Compound	Symmetry	Case	Functional	Remark	Result	measured
ZnAl2GeN4	I-42m	-	r²SCAN+D4	-	calculated energy gap 3.42 eV	-
orthorhombic YRhGe2	No. 71	-	r²SCAN, from the optical spectrum	-	plasma frequency of the Drude term 3.26 eV	-
SnS2O6F2	P21/c	-	r²SCAN+rVV10	-	V/N 14.1 Å3/atom	volume 14.92 Å³/atom (diffraction)
K2HgSnSe4	I-42m	-	r²SCAN+rVV10	-	modulus of elasticity in shear 15 GPa; Young's modulus E 38 GPa	-
CaRuO3	Pnma	(100) surface	DFT-r2SCAN	-	surface energy σ 1.43 J/m²	-
cubic Cu4TiTe4	No. 215	(100) surface	r²SCAN+rVV10	-	surface energy σ 0.48 J/m²	-
tetragonal Sc5BS4	No. 87	-	DFT-r2SCAN	-	V/N 17.3 Å3/atom	-
tetragonal Sr2CoN2	No. 139	-	DFT-r2SCAN	-	modulus of elasticity in shear 42 GPa; Young's modulus E 106 GPa	-
orthorhombic GaGeI	No. 63	temperature: 300, grain: 20, mass of: I, mass: 300.0	Boltzmann equation in r²SCAN+rVV10, with I's mass set to 300	-	κ_l,avg (300 K, BTE, r2SCAN, mass of one element modified) 4.84 W m⁻¹ K⁻¹; r2SCAN Boltzmann-transport lattice thermal conductivity κ_l along the best-conducting direction at 300 K after mass substitution on one element 8.85 W m⁻¹ K⁻¹; lattice thermal conductivity along the least conductive direction at 300 K (BTE, r2SCAN, one element's atomic mass modified) 0.57 W m⁻¹ K⁻¹; lattice thermal conductivity anisotropy κ_max/κ_min at 300 K with one element's mass changed (BTE, r2SCAN) 15.65; κ_lat (avg., isotopically pure, 300 K, r2SCAN-BTE, mass of one element modified) 4.93 W m⁻¹ K⁻¹; r²SCAN BTE mode-averaged phonon linewidth normalized by frequency at 300 K with mass substitution on one element 1.27 %	-
hexagonal hafnium digermanide (HfGe2)	No. 180	(10-10) surface	DFT-r2SCAN	-	WF 3.87 eV	-
monoclinic NiIr3Si2	No. 11	-	DFT-r2SCAN	-	modulus of elasticity in shear 98 GPa; Young's modulus E 262 GPa	-
rhombohedral Al6Ge5	No. 167	-	DD-RSH-CAM with spin-orbit coupling	-	calculated energy by which the lowest direct gap exceeds the band gap with the DD-RSH-CAM functional 0.31 eV	-
rhombohedral YZr3N4	No. 166	-	r²SCAN, intrinsic part, bands filled at 300 K	-	spin Hall conductivity (r2SCAN) -17 ħ/e S/cm; r²SCAN intrinsic SHC for a spin current polarized along its flow direction 24 ħ/e S/cm	-
rhombohedral Pt2Te3	No. 166	element: Pt	r²SCAN, initial state alone	-	mean Pt 4f7/2 core-electron binding energy (CEBE) neglecting final-state effects 71.40 eV; range of initial-state Pt 4f7/2 binding energies across sites 0.81 eV	-
CaHgO2	R-3m	-	DFT-r2SCAN	-	mass density 6.56 g/cm3; E_coh 3.98 eV/atom	-
tetragonal CuGa2AsTe2	No. 119	-	DFT-HSE06	-	maximum directional lattice thermal conductivity κ_lat at T = 300 K (BTE with HSE06 force constants) 13.84 W m⁻¹ K⁻¹	-
cubic AlHf3N4	No. 221	-	DFT-r2SCAN	-	total magnetic moment per atom 0.00 Bohr magnetons per atom	-
cubic Ge3P4	No. 215	temperature: 300	DFT-HSE06	-	maximum directional lattice thermal conductivity κ_lat at T = 300 K (BTE with HSE06 force constants) 24.67 W m⁻¹ K⁻¹; Tr(κ_L)/3 of the isotope-pure crystal at 300 K from the phonon Boltzmann equation with HSE06 29.92 W m⁻¹ K⁻¹; fraction of the scattering of heat-carrying phonons arising from four-phonon (4ph) processes in an HSE06 Boltzmann transport calculation at 300 K 6.4 %; MFP below which phonons contribute 50% of κ_lat at 300 K (HSE06, BTE) 97.6 nm; BTE-calculated a-axis lattice thermal conductivity κ_L at T = 300 K at the HSE06 level 24.67 W m⁻¹ K⁻¹; κ_ph,b (300 K, HSE06 BTE) 24.67 W m⁻¹ K⁻¹	-
defect chalcopyrite cadmium gallium telluride	No. 82	-	DFT-r2SCAN	-	electron-phonon coupling strength calculated with r2SCAN at a hole concentration of 0.05 per atom 0.31; r2SCAN ω_ln for hole doping of 0.05 per atom 7.9 meV; T_c (anisotropic, r2SCAN, 0.05 holes/atom) 0.0 K; superconducting critical temperature T_c at a hole concentration of 0.05 per atom in r2SCAN 0.0 K	-
monoclinic CdSnAsP	No. 9	(31-2) surface	DFT-r2SCAN	-	surface energy σ 0.65 J/m²	-
rhombohedral ordered Mg0.8Hg0.2Se	No. 160	-	DFT-HSE06	-	calculated min. direct gap 1.69 eV	-
Ca4SeS3	Pm-3m	-	DFT-HSE06	-	calculated energy gap 3.30 eV	-
PrIrSb	Pnma	-	DFT-r2SCAN	4f moments left out	total magnetic moment per atom 0.00 Bohr magnetons per atom	-
NaSn4S8	C2/m	-	r²SCAN+rVV10, from the Fermi surface	-	average Drude plasma frequency 2.45 eV	-
cubic KSmB12	No. 225	-	DFT-r2SCAN	-	mass density 3.69 g/cm3; formation energy ΔE_cp relative to the most competing phases -61 meV/atom; density of states at the Fermi energy 0.05 per eV per atom	-
Sm2Dy3Ga4	P21/c	-	DFT-r2SCAN	-	V/N 25.2 Å3/atom	-
Ti2MoIr	Fm-3m	(331) surface	DFT-r2SCAN	-	WF 4.11 eV	-
1T'-tantalum ditelluride	-	-	r²SCAN+D4	-	incompressibility 37 GPa	-
orthorhombic RbCu2TaS4	No. 40	-	DFT-HSE06	-	V/N 25.5 Å3/atom	-
monoclinic ordered Zr0.75Ti0.25GeO3	No. 6	-	DFT-HSE06	without LO-TO splitting	highest optical phonon frequency at Γ 785 cm-1	-
orthorhombic ZnZrN2	No. 33	(210) surface	DFT-r2SCAN	may be polar	surface energy σ 1.72 J/m²	-
Fe5Al4	I4/mmm	(411) surface	DFT-r2SCAN	-	surface energy σ 1.85 J/m²	-